LiHF [C2/m] | DFT-PBEsol | ρ 1.748 g/cm³ | average nearest-neighbor distance ⟨d$_{NN}$⟩ 1.547 Å | cell length a 3.881 Å | b-axis lattice constant 3.899 Å | mean Li-site bond distance (CN = 5) 1.960 Å
FeB$_2$O$_4$ [C2/c, monoclinic] | DFT-r2SCAN (remark: not the ground state) | magnetic moment per atom 0.57 μ_B/atom
Al6P4AsSb [P3m1] | GFN1-xTB (tight binding) (remark: without LO-TO splitting) | highest optical phonon frequency at Γ 427 cm^-1
GaInNAs [Pm, monoclinic] | DFT-PBEsol | D(E) averaged from about 0.2 eV below to about 0.2 eV above E$_F$ 0.185 states/eV per atom
HgCd$_2$MgS$_2$Se$_2$ [Pm, monoclinic] | DFT-r2SCAN | volume 26.5 Å^3/atom
Pt$_2$CuIn intermetallic [Cmmm, orthorhombic] | PET-MAD-S 1.6 (machine-learned potential) | VRH shear modulus G 61.44 GPa | Young's modulus (Voigt–Reuss–Hill average) 163.5 GPa | Poisson's ratio (Hill) 0.331 | polycrystalline P-wave velocity 3.992 km/s | speed of sound (shear waves, polycrystal) 2.009 km/s | Debye temperature from elastic constants 269.0 K
FePt$_2$Ni intermetallic [P4/mmm, tetragonal], +0.5% biaxial strain parallel to (001) | EAM (force field) (remark: without LO-TO splitting) | highest optical phonon frequency at Γ 240 cm^-1
scandium zinc gallium selenide ScZn$_3$GaSe$_6$ [R3m, rhombohedral] | DFT-HSE06 | calculated minimum direct band gap 0.297 eV | hole conductivity effective mass (directional harmonic mean) 0.267 mₑ
Nb$_2$CSb MAX phase | MS1 | D(E) averaged from about 0.2 eV below to about 0.2 eV above E$_F$ 0.552 states/eV per atom
PtAu$_3$ intermetallic [Pmmm, orthorhombic] | TPSS | calculated band-gap energy 0.00 eV
cesium calcium cadmium phosphide Cs$_2$CaCdP$_2$ [P-4m2, tetragonal] | PET-OMAD-S (machine-learned potential) | incompressibility 24 GPa
rubidium zinc phosphide RbZnP [P6$_3$/mmc, hexagonal] | TASK | m$_e$* 0.45 mₑ
Zn7S4TeSe2 [Cm] | DFT-PBEsol | incompressibility 69 GPa
NbVAl [Imma] | MS-PBEl (remark: doubtful: it includes the strain energy of another functional's geometry) | formation energy -0.21 eV per atom
alpha-quartz germanium dioxide [P3$_1$21, trigonal], (0001) in-plane biaxial strain of +3%, no out-of-plane cell relaxation | DFT-r2SCAN | average nearest-neighbor distance ⟨d$_{NN}$⟩ 1.746 Å | shortest O–neighbor distance in the first coordination shell 1.746 Å | distance from O to its farthest first-shell neighbor 1.750 Å
SrIn$_5$ intermetallic [P6/mmm, hexagonal] | DFT-r2SCAN | volume 27.7 Å^3/atom
SrMgPdSnGe [C2221] | PET-OMat-S (machine-learned potential) | incompressibility 55 GPa
tantalum ruthenium nitride Ta$_3$RuN$_4$ [P-3m1, trigonal] | DFT (LDA) | formation energy -1.03 eV per atom
Y$_4$As$_3$Sb [Cmmm, orthorhombic], keeping the Sc$_4$As$_3$Sb lattice | DFT-PBEsol | calculated band-gap energy 0.00 eV
sodium strontium lead bromide Na$_2$SrPbBr$_6$ [R3, rhombohedral] | DFT-r2SCAN (remark: without LO-TO splitting) | highest optical phonon frequency at Γ 156 cm^-1
CaAu2AgZn2 [P-3m1] | DFT-r2SCAN | volume 19.1 Å^3/atom
MoPt$_2$Ni intermetallic [P4/mmm, tetragonal] | HSE12s | volume 13.8 Å^3/atom
tin silicide SnSi$_5$ [I-4m2, tetragonal], under uniaxial strain of +2.4% in the [110] direction | DFT-PBEsol | volume 22.4 Å^3/atom
trinickel silicide (Ni$_3$Si) [Pm-3m, cubic] | DFT-PBEsol | lowest Γ-point phonon frequency excluding acoustic modes (imaginary reported as negative) 208.7 cm^-1
InGa intermetallic [P-6m2, hexagonal] | DFT-PBEsol | stiffness matrix element C13 48.02 GPa | stiffness matrix element C33 61.98 GPa | stiffness matrix element C44 4.57 GPa | Poisson's ratio (Hill) 0.474 | polycrystalline P-wave velocity 2.733 km/s | speed of sound (shear waves, polycrystal) 0.604 km/s
hafnium germanide Hf$_2$Ge [I4/mcm, tetragonal] | rev-vdW-DF2 | D(E) averaged from about 0.2 eV below to about 0.2 eV above E$_F$ 0.406 states/eV per atom
AlNbO4 [I-4m2] | PET-OMat-S (machine-learned potential) | lowest Γ-point phonon frequency excluding acoustic modes (imaginary reported as negative) 164.2 cm^-1 | average lattice thermal conductivity at 300 K 10.61 W/(m K) | κ$_L$ (⊥ c, 300 K) 12.14 W/(m K) | κ$_L$,c(300 K) 7.537 W/(m K) | direction-averaged lattice contribution to the thermal conductivity at 300 K with every element isotopically pure 10.61 W/(m K) [experiment: AlNbO4 (C2/m): thermal conductivity = 2 W/(m K) (polycrystal, 90.6% dense, 298 K, laser flash with DSC heat capacity)]
SrRbCsSe$_2$O$_8$ [R3m, rhombohedral] | r²SCAN+D3(BJ) | formation energy -1.73 eV per atom
BaAuIn$_3$ intermetallic [I4mm, tetragonal], -1% biaxial strain parallel to (110) | MS2 | calculated band-gap energy 0.00 eV
Cs$_3$TeO$_4$F [P-43m, cubic], -1.5% biaxial strain parallel to (111) | DFT-HSE06 | calculated band-gap energy 5.07 eV
Na$_2$Cs intermetallic [P6$_3$/mmc, hexagonal] | DFT-PBEsol | ρ 1.836 g/cm³ | average nearest-neighbor distance ⟨d$_{NN}$⟩ 4.048 Å | cell length a 7.670 Å | cell length c 12.70 Å | mean Cs-site bond distance (CN = 16) 4.570 Å [experiment: a = 7.861, c = 13.062 Å (hexagonal Laves-type, 223 K)]
BaIn$_2$ intermetallic [Imma, orthorhombic] | SevenNet-l3i5 (machine-learned potential) | lowest Γ-point phonon frequency excluding acoustic modes (imaginary reported as negative) 31.73 cm^-1